First-principles data

| Formula | Symmetry | Case | Theory | Mean atomic volume [Å3/atom] | experiment |
|---|---|---|---|---|---|
| CuBaGe | P6<sub>3</sub>/mmc | - | DFT (PBEsol) | 25.0 | - |
| HgPdYGe<sub>2</sub> | F222 | - | r2SCAN meta-GGA | 19.7 | - |
| AuRhNb<sub>6</sub> | Pm-3 | - | HSE03 | 17.2 | - |
| YTeBr | Pmmn | -1% biaxial strain in the (001) plane | r²SCAN+D3(BJ) | 34.2 | - |
| TlK<sub>2</sub>CsCl<sub>4</sub> | P2/m | - | DFT (PBEsol) | 33.3 | - |
| Al₂InGaPSb₃ | Amm2 | - | r2SCAN meta-GGA | 28.3 | - |
| r-BN | - | biaxially strained by +1% in the (0001) plane | DFT-LDA | 8.7 | unstrained BN (F-43m): volume = 5.91 Å³/atom (diffraction) |
| Na3Sr3AsSb2 | P-62m | - | r2SCAN meta-GGA | 30.4 | - |
| AlZnAu<sub>4</sub>Zr<sub>2</sub> | P-3m1 | - | HSE06 hybrid DFT | 18.4 | - |
| Li6YLuP4 | C2/m | - | HSE06 hybrid DFT | 15.7 | - |
| InZn<sub>2</sub>Hf<sub>3</sub> | P4/mmm | uniaxially strained by +1% along [001] | PET-OMat-S (machine-learned potential) | 19.3 | - |
| CaIrRuGe2 | I-4m2 | - | optB86b-vdW | 18.2 | - |